DFT results

Q: What does PBE give for neutral V_Se (next to 1 Bi and 2 In) in a sheet of BiInSe3 (20-atom supercell)?
A: The vertical distance between the top and bottom atoms is 6.841 Å, the mean outward relaxation of the nearest neighbours around the defect is 0.164 Å and the largest displacement of a host atom is 0.293 Å.

Q: What does PET-OMAD-S (machine-learned potential) give for the (100) facet of BaAl4 (I4/mmm, no. 139) (4.6 Å thick film)?
A: The surface formation energy is 0.81 J/m².

Task: estimate the PBE result for the (11-20) surface of B2NP (P3m1) (4.3 Å film).
Answer: conduction band minimum below the vacuum level 5.23 eV

In experiments on Y2AlSi2 (Immm), the volume is 20.17 Å³/atom (diffraction).
Q: What does PBEsol give for Y2AlSi2 (Immm, no. 71)?
A: The V/N is 19.8 Å^3/atom.

Q: What does SevenNet-0 (machine-learned potential) give for Sn3Si2GeO12 (P2)?
A: The V/N is 16.7 Å^3/atom.

Task: estimate the PBE result for In2Ga2SbP3 (Fmm2, no. 42).
Answer: calculated bandgap 0.41 eV

Task: estimate the PBEsol result for Y2In (P63/mmc, no. 194).
Answer: mean density of states in a window of roughly ±0.2 eV centred on E_F 1.335 states/eV per atom

Task: estimate the PBE result for neutral V_C (site 4 of 4) in ZrSi5C6 (R3, no. 146) (24-atom simulation cell, with respect to the elemental phases).
Answer: ΔE_f 3.70 eV

Task: estimate the LDA result for an atomically thin sheet of Ga2TeSe (R3m, no. 160) (2-layer-thick film) (remark: doubtful).
Answer: conduction band minimum below the vacuum level 4.22 eV

Task: estimate the revPBE+D3(BJ) result for the (100) surface of GeSiO4 (Pmn21) (8.3 Å film).
Answer: ionisation energy 6.79 eV

Task: estimate the PBE+D3(BJ) result for Sn2TeS2Se (Cm, no. 8) (remark: doubtful).
Answer: mean density of states in a window of roughly ±0.2 eV centred on E_F 0.108 states/eV per atom

Task: estimate the PBE result for the (11-20) facet of delta-WN (8.6 Å thick film).
Answer: mean density of states in a window of roughly ±0.2 eV centred on E_F 0.516 states/eV per atom

Q: What does r2SCAN give for the (110) facet of 3C-SiC (F-43m, no. 216) (9.2 Å layer with hydrogen surface passivation)?
A: The nucleus-to-nucleus film thickness excluding hydrogen atoms is 7.670 Å and the shortest distance between non-H atoms is 1.864 Å.

Task: estimate the rVV10 result for an atomically thin sheet of CuCrBr4 (P2/m, no. 10) (1L).
Answer: E_form -0.73 eV/atom

Q: What does PBE give for In2AlPAs2 (Cm, no. 8)?
A: The minimum atomic pair distance r_min is 2.377 Å.

Q: What does PBE give for the (11-20) facet of Fe2SeTe (P-6m2, no. 187) (6.0 Å thick film) (remark: doubtful)?
A: The mean density of states in a window of roughly ±0.2 eV centred on E_F is 0.947 states/eV per atom.